Computed values

## LiZn4AlSe6 [P3]
r²SCAN+rVV10 results
density: 4.71 g/cm³
energy above competing phases: 13 meV/atom
cohesive energy: 3.31 eV/atom

## FeNb2 [Cmcm], double counting: fixed, bands: pbesol, kelvin: 600
PBEsol+DMFT at 600 K with a fixed double counting, paramagnetic results
paramagnet's gap by DMFT: 0.0 eV
mass enhancement by DMFT: 1.82
electronic heat capacity coefficient γ by DMFT, per formula unit: 16.7 mJ/(mol K²)
paramagnet's largest lasting local moment along one axis by DMFT: 0.86 μB
largest instantaneous local moment along one axis by DMFT: 1.95 μB

## IrV2O5 [Pm]
r²SCAN+U results
volume: 10 Å³/atom

## CdCu3O4 [Pm-3n]
r²SCAN+U results
energy of formation: -0.9 eV/atom

## Pd8NiSr3(0001) slab [R3m]
PBEsol results
surface energy: 1.1 J/m2

## Ti3Mn3SnGe2 [P-62m]
r2SCAN results
energy above competing phases: 42 meV/atom
states at Fermi level: 0.31 per eV per atom

## Ti5Ge [Cmmm]
r2SCAN results
energy of formation: -0.3 eV/atom

## CaCl2 (calcium chloride) [Pbca], (111) face
r2SCAN results
surface energy: 0.3 J/m2

## Ba2Co6Pt3O14 [R-3m]
r²SCAN+U results
volume: 12 Å³/atom

## Hf3TaFe8 [P3m1]
r2SCAN results
self-consistent anisotropy field in r2SCAN: -3.1 T
self-consistent magnetic hardness κ in r2SCAN: 0.00
self-consistent bound on the energy product in r2SCAN: 0 kJ/m³
magnetisation μ0M in r2SCAN: 1.04 T

## AuGeAs [Cc], no spin
r²SCAN+rVV10 results
computed band gap: 0.3 eV

## Sc2ZnS4 [Imma]
HSE06 results
computed band gap: 2.1 eV
experimental value: Sc2ZnS4 (Fd-3m): band gap 2.07 eV (powder, diffuse reflectance)